DFT results

Q: What does QSGW give for calcium hexafluoroplumbate (R-3, no. 148)?
A: The calculated minimum direct energy gap is 9.819 eV.

Task: estimate the DFT-PBEsol result for In3Al2As3Bi2 (R3m, no. 160).
Answer: Hill shear modulus 23.47 GPa, VRH Young's modulus 60.80 GPa, single-crystal elastic constant C11 85.69 GPa, single-crystal elastic constant C12 32.70 GPa, single-crystal elastic constant C13 28.46 GPa and single-crystal elastic constant C33 94.76 GPa

Task: estimate the DFT-r2SCAN result for In3GaP3As (Pm) (-2.25% biaxial strain in the (001) plane, other dimensions held).
Answer: minimum optical phonon frequency ω_min at the Γ point (imaginary modes negative) 54.03 cm-1

Q: What does PET-OMat-S (machine-learned potential) give for Zn4MoZr (F-43m, no. 216) ((111) plane strained biaxially by +1%, remaining dimensions unchanged)?
A: The minimum optical phonon frequency ω_min at the Γ point (imaginary modes negative) is 76.32 cm-1.

Q: What does vdW-DF2 give for CdSnZn2Te4 (I-4) (+1.5% uniaxial strain along [001])?
A: The calculated minimum direct energy gap is 1.189 eV.

Task: estimate the PET-OMat-S (machine-learned potential) result for Ni2LuYSb2 (P-4m2, no. 115).
Answer: formation energy referenced to the F-43m phases of YNiSb and LuNiSb 1.723 meV/atom

Task: estimate the r2SCAN+D3(BJ) result for In3TlH4Te4 (P1, no. 1).
Answer: electron effective mass m* 0.40 m_e

Task: estimate the MACE-MPA-0 (machine-learned potential) result for Al2Ti6O (Fm-3m, no. 225) (remark: without LO-TO splitting).
Answer: highest phonon wavenumber at q = 0 (without LO–TO splitting) 437 cm-1

Task: estimate the DFT-r2SCAN result for SnSrRb2Te4 (I-42m, no. 121).
Answer: minimum optical phonon frequency ω_min at the Γ point (imaginary modes negative) 46.75 cm-1

Q: What does DFT-HSE06 give for MoSr2H2 (Fmmm, no. 69)?
A: The electronic DOS in a window of about ±0.4 eV centered on the Fermi energy is 0.401 states/eV per atom, the degree of spin polarisation around EF is -15.01 %, the highest phonon frequency at q = 0 for the cell used in the calculation is 953.2 cm-1 and the max. atomic spin moment ms is 4.338 Bohr magnetons.

Task: estimate the HSE06+BSE result for Ga2Li2S3Se (C2, no. 5).
Answer: real part of the complex refractive index at 589 nm with excitonic effects 2.520

Task: estimate the r2SCAN+D3(BJ) result for alpha-O (C2/m) (at 3 GPa).
Answer: max. atomic spin moment ms 0.832 Bohr magnetons

Task: estimate the DFT-HSE06 result for Hf4CN3 (Pmmm).
Answer: electronic DOS in a window of about ±0.2 eV centered on the Fermi energy 0.239 states/eV per atom, Hill shear modulus 193.8 GPa, VRH Young's modulus 470.9 GPa, ν (Hill average) 0.215, polycrystalline longitudinal elastic wave velocity vl 6.284 km/s and transverse acoustic velocity vT in polycrystalline form 3.787 km/s

Task: estimate the PET-OMat-S (machine-learned potential) result for ScZn5 (F-43m).
Answer: single-crystal elastic constant C11 53.87 GPa, single-crystal elastic constant C12 79.85 GPa and single-crystal elastic constant C44 18.13 GPa

Task: estimate the DFT (LDA) result for Ga4P2AsSb (I-42m, no. 121).
Answer: average volume per atom 22.4 Å³ per atom

Q: What does MACE-MPA-0+D3(BJ) (machine-learned potential) give for InSe (C2/m) (remark: without LO-TO splitting)?
A: The highest phonon wavenumber at q = 0 (without LO–TO splitting) is 221 cm-1.
Experimentally, InSe (gamma (layered), R3m) has a highest zone-centre phonon of 227 cm⁻¹ (Raman).